| Compound | Symmetry | System | Functional | Average volume per atom [Å³/atom] | experiment |
|---|---|---|---|---|---|
| Co3PtCu3 | R3m, No. 160 | - | DFT (PBEsol) | 11.7 | - |
| SrMnNiGe2 | C2, No. 5 | - | DFT (PBEsol) | 17.5 | - |
| C6H6BIO2 | P-1, No. 2 | - | rVV10 | 11.7 | volume = 12.37 Å³/atom (193 K, diffraction) |
| Ta2WN3 | P3 | - | DFT (PBEsol) | 11.1 | - |
| WSeTe | P-1, No. 2 | P-1 order | rev-vdW-DF2 | 24.0 | - |
| MgBeZn2Se4 | I-42m | - | HSE06 hybrid DFT | 22.1 | - |
| helium (He) | Im-3m, No. 229 | - | DFT-LDA | 10.4 | - |
| Fe2CuAl2Ga | I4/mmm | - | PET-OMat-S (machine-learned potential) | 12.4 | - |
| TiRh4Al5 | P4/mmm, No. 123 | - | DFT (PBEsol) | 13.7 | - |
| BeTiIrGa | F-43m, No. 216 | - | SCAN | 13.1 | - |
| Pd2Ni2SnGe | C2/m | - | SevenNet-0 (machine-learned potential) | 15.0 | - |
| Fe2PtPdNi4 | P4/mmm | - | r2SCAN meta-GGA | 12.2 | - |
| FeNiPt6 | I4/mmm, No. 139 | - | r2SCAN meta-GGA | 14.4 | - |
| C16H6F4N2O2 | P21/c, No. 14 | at 2 GPa | rVV10 | 9.2 | C16H6F4N2O2 (P21/c) at ambient pressure: volume = 10.29 Å³/atom (100 K, diffraction) |
| VHfS2Se2 | C2/m, No. 12 | - | rev-vdW-DF2 | 20.8 | - |
| aluminum nitride (AlN) | Fm-3m, No. 225 | -3% uniaxial strain along [110] | PET-MAD-S 1.6 (machine-learned potential) | 8.1 | unstrained AlN (P63mc): volume = 10.43 Å³/atom (diffraction) |
| Pd5Ni4 | Immm | +1% uniaxial strain along [100] | SevenNet-0 (machine-learned potential) | 13.5 | - |
| Li4ZrS4 | I-42m, No. 121 | - | HSE06 hybrid DFT | 22.0 | - |
| Ag3In2 | C2/m, No. 12 | - | HSE06 hybrid DFT | 21.0 | - |
| K2CdGe | Cmcm, No. 63 | at 1 GPa | HSE06 hybrid DFT | 32.7 | - |
| VAu6Li | P4/mmm, No. 123 | - | MACE-MPA-0 (machine-learned potential) | 17.3 | - |
| Sn2GeTe3 | Immm, No. 71 | - | DFT (PBEsol) | 29.3 | - |
| Sc2CoAgAl4 | Amm2, No. 38 | - | SevenNet-0 (machine-learned potential) | 17.1 | - |
| Pd2AuAgSn4 | P-3m1 | +0.5% uniaxial strain along [0001] | DFT (PBEsol) | 21.0 | - |
| CoPt2Ni9 | P4/mmm, No. 123 | +0.8% uniaxial strain along [100] | SevenNet-0 (machine-learned potential) | 11.7 | - |
| TaAg3 | Pm-3m, No. 221 | - | r2SCAN meta-GGA | 17.6 | - |
| WCo2 | C2/m | at 3 GPa | PET-OMat-S (machine-learned potential) | 12.1 | - |
| TiNb6Al | Amm2 | - | DFT (PBEsol) | 17.2 | - |
| Ag2C2N2TeSe | P3m1, No. 156 | - | DFT (PBEsol) | 26.4 | - |
| La4LuZr3Bi2Sb2 | C2 | - | DFT (PBEsol) | 28.1 | - |
| GeSb2Se4 | I-4m2, No. 119 | - | r2SCAN meta-GGA | 26.1 | - |
| Fe2Pd3Ni3 | Pmmm, No. 47 | - | DFT-LDA | 12.0 | - |